Simulation summary

1. monoclinic Y8ON in C2, -1.5% equibiaxial strain in (010): DFT-r2SCAN density of states within about 0.2 eV of the Fermi level 1.252 states/eV per atom, energy relative to the unstrained cell 2.527 meV/atom, mean in-plane stress, positive in tension -0.920 GPa
2. monoclinic ordered K0.4Na0.6Br in C2/m: PET-MAD-S 1.6+D3(BJ) (machine-learned potential) lowest optical phonon at the zone centre (negative if imaginary) 33.48 cm⁻¹
3. WSnSeS3, 2D form, lattice fixed to that of WReSeS3: DFT-HSE06 density of states within about 0.2 eV of the Fermi level 0.288 states/eV per atom
4. monoclinic Ga2Al2N3Sb in Cm: DFT-PBEsol calculated band gap 0.0 eV
5. rhombohedral BaScB2O6 in R-3, -1% strain applied along the [1-100] axis: DFT-PBEsol calculated band gap 0.0 eV
6. orthorhombic Ru3CoAgAl4 in Fmm2, +3.6% equibiaxial strain in (001): DFT-r2SCAN (remark: doubtful: the average over energy may be far from the value at the Fermi level itself, and can even change the other way) density of states within about 0.2 eV of the Fermi level 0.356 states/eV per atom
7. 1T-PdSe2 in P-3m1: HSE06+D3(BJ) volume 19 Å³ per atom [experiment: PdSe2 (Pbca): volume 21.20 Å³/atom (diffraction)]
8. orthorhombic Cr2TaMoC4 in Pmm2, +1.5% strain applied along the [010] axis: DFT-PBEsol volume 10 Å³ per atom
9. rock-salt HgSe in Fm-3m, started as rocksalt: OFR2 formation energy -0.1 eV per atom [experiment: HgSe (F-43m): formation enthalpy -46 kJ/mol (298 K, thermochemical tables)]
10. monoclinic Sr2Bi2O7 in C2/m: DFT-r2SCAN volume 20 Å³ per atom
11. rhombohedral La2Ni17 in R-3m: DFT-r2SCAN (remark: doubtful: it includes the strain energy of another functional's geometry) formation energy -0.1 eV per atom
12. C6N6O3 in P21, +1.5% biaxial strain in the (001) plane: r2SCAN+D3(BJ) longest distance from O to its first shell of neighbours 1.384 Å